DFT results

According to DFT-PBE, Mg1 S1 Se1 Zn1 (space group Pmm2, No. 25) has a volume of 23.3 Å³ per atom.

At the DFT (LDA) level, galena (PbS) (space group Fm-3m) (+1.2% biaxial strain in the (001) plane) shows a volume of 25.0 Å³ per atom. In the lab, unstrained PbS (Fm-3m) shows a volume of 26.06 Å³/atom (250 K, diffraction).

At the DFT-PBE level, Au1 Cu2 Y3 (space group P3̄m1, No. 164) shows a volume of 22.0 Å³ per atom.

According to MACE-MPA-0 (machine-learned potential), α-germanium telluride (space group R3m, No. 160) has a volume of 28.6 Å³ per atom. In the lab, GeTe (Fm-3m) shows a volume of 27.27 Å³/atom (diffraction).

According to LAK, B2 LiMg has a volume of 20.3 Å³ per atom.

At the DFT-PBEsol level, fcc titanium (+1.6% biaxial strain in the (111) plane) shows a volume of 17.0 Å³ per atom. In the lab, unstrained Ti (P63/mmc) shows a volume of 17.64 Å³/atom (diffraction).

According to DFT-PBEsol, rock-salt zinc oxide has a volume of 9.7 Å³ per atom. As measured, ZnO (P63mc) has a volume of 11.90 Å³/atom (298 K, diffraction).

At the MS2 level, CuAu-ordered Ga₂AsSb shows a volume of 25.7 Å³ per atom.

At the r²SCAN+D3(BJ) level, half-Heusler lithium zinc nitride shows a volume of 9.5 Å³ per atom. When it is measured, the volume is 9.67 Å³/atom (diffraction).

At the DFT-PBE level, Al1 B3 P4 (space group P4̄3m, No. 215) shows a volume of 14.0 Å³ per atom.

At the DFT-PBEsol level, Cu3 Ga2 (space group R3̄m, No. 166) shows a volume of 12.8 Å³ per atom.

At the DFT-r2SCAN level, cubic boron arsenide (space group F4̄3m, No. 216) (at 6 GPa) shows a volume of 13.2 Å³ per atom. In the lab, BAs (F-43m) at ambient pressure shows a volume of 13.63 Å³/atom (diffraction).

According to PET-OMAD-S (machine-learned potential), Ag1 La1 (space group Pm3̄m, No. 221) has a volume of 26.7 Å³ per atom. Measurements on it find a volume of 26.58 Å³/atom (diffraction).

At the DFT-PBEsol level, Y2SbP (space group P4/mmm) shows a volume of 25.4 Å³ per atom.

At the PET-OMat-S (machine-learned potential) level, Ga1 N2 Sc1 (space group P3m1, No. 156) (+3% biaxial strain in the (0001) plane) shows a volume of 13.5 Å³ per atom.

According to PET-OMAD-S (machine-learned potential), silver indium telluride (space group I4̄2d, No. 122) has a volume of 33.2 Å³ per atom. As measured, it has a volume of 33.02 Å³/atom (diffraction).